Simulation summary

GaBN2 (space group P3m1) by PET-OMat-S (machine-learned potential) → atomic volume 9 Å³/atom
ZnTe (space group P6_422), under biaxial strain of -2.4% in the (11-20) plane by r2SCAN meta-GGA → atomic volume 25 Å³/atom [observed: unstrained ZnTe (F-43m): volume 28.22 Å³/atom (diffraction)]
NaLaTi2O6 (space group P4/mmm), under biaxial strain of -1% in the (100) plane by r2SCAN meta-GGA → strain energy 3.224 meV/atom, average in-plane normal stress (+ tensile, − compressive) -4.264 GPa
In2GeS5 (space group P1) by AM05 → electron effective mass 0.31 m₀
Mo4Mn5CrNi2 (space group C2/m) by r2SCAN meta-GGA → θD from the mean sound velocity 550.2 K
Na2GaBO4 (space group I-4) by HSE06 hybrid DFT → lowest ω_opt(Γ) (< 0 if imaginary) 122.3 cm^-1
SrCaZr3O8 (space group Cm) by HSE06 hybrid DFT (remark: doubtful) → mh* (harmonic average over directions) 2.057 m₀
La2CrAlO6 (space group P4/mmm), at the lattice parameters of Ac2CrAlO6 by HSE06 hybrid DFT → elastic stiffness c44 116.9 GPa, largest local magnetic moment (spin contribution) 2.531 Bohr magnetons, Hill-averaged Poisson ratio 0.219, longitudinal sound velocity vl (polycrystalline) 7.075 km s⁻¹, polycrystalline transverse sound velocity 4.245 km s⁻¹, θD from the mean sound velocity 614.9 K